- triclinic Mn10Tb3Na23O36 (P1, No. 1): r²SCAN+U (remark: 4f moments left out; the magnetic order is undecided) magnetic moment per atom 0.00 Bohr magnetons per atom
- hexagonal Ir3Th7 (P63mc, No. 186): r2SCAN formation energy per atom -0.70 eV/atom
- LiBiBeO3 (P-1): r2SCAN density 5.44 g/cm^3, energy above the convex hull of competing phases 35 meV/atom, cohesive energy of the solid 4.72 eV/atom
- Cs2Hg2MnS4 (I-4): PBE calculated minimum vertical gap between the valence and conduction bands 1.38 eV
- trigonal PdLiP (P-3m1, No. 164): r2SCAN density 5.77 g/cm^3, cohesive energy of the solid 3.59 eV/atom, total density of states (TDOS) at E_F 0.367 per eV per atom
- rhombohedral NiGeAs2O6 (R3, No. 146): r²SCAN+rVV10 largest atom-resolved magnetic moment 1.62 Bohr magnetons, magnetic polarization J 0.00 T, FM stabilisation energy against the most favourable competing order -6 meV per magnetic atom
- monoclinic ZnAgBa3P3 (P21/m, No. 11): HSE06 calculated minimum vertical gap between the valence and conduction bands 1.51 eV
- cubic Tl3TaPo4 (I-43m, No. 217): r²SCAN with spin-orbit coupling r2SCAN spin splitting at the valence band maximum 5 meV, CB-edge spin splitting Δ_c from r2SCAN 168 meV, α_R (CBM, r2SCAN) 1.76 eV Å, single-axis share of the spin texture at the conduction band minimum in r²SCAN 100 %, overall single-axis fraction of the CBM spin texture (r2SCAN) 33 %
- tetragonal MnGeN2 (I-42d, No. 122): r2SCAN largest atom-resolved magnetic moment 3.80 Bohr magnetons, magnetic polarization J 0.00 T, FM stabilisation energy against the most favourable competing order -299 meV per magnetic atom [expt.: MnGeN2 (phase not stated): ordered moment = 4.8 μB (for Mn, 4.2 K)]
- hexagonal BeZr2Hf3Sb3 (P63/mcm, No. 193): r²SCAN+rVV10 atomic volume 19.8 A^3/atom
- MgCoH7 (C2/c): PBEsol magnetic moment per atom 0.00 Bohr magnetons per atom
- TlPd2Se3 (P-3m1): a Pourbaix diagram (r²SCAN, with tabulated energies of ions and oxides) atomic fraction lost to dissolution or gas evolution at pH 1 and 0.8 V (excluding O and H) 67 %, volume ratio of oxygen-containing solid products to the parent phase at pH 1 and 0.8 V 0.4, ΔG_pbx (pH 1, 0.8 V) 0.18 eV/atom
- tetragonal Lu3O4I (P4/mmm, No. 123): PBE calculated bandgap 1.48 eV
- cubic ZnCoY2 (Fm-3m, No. 225): PBE formation energy per atom -0.23 eV/atom
- hexagonal Fe3Sc2Si (P63/mmc, No. 194): r2SCAN atomic volume 14.5 A^3/atom
- orthorhombic Ni2ScLu (Pmmn, No. 59): r2SCAN density 8.08 g/cm^3, energy above the convex hull of competing phases 23 meV/atom, cohesive energy of the solid 4.85 eV/atom, total density of states (TDOS) at E_F 0.65 per eV per atom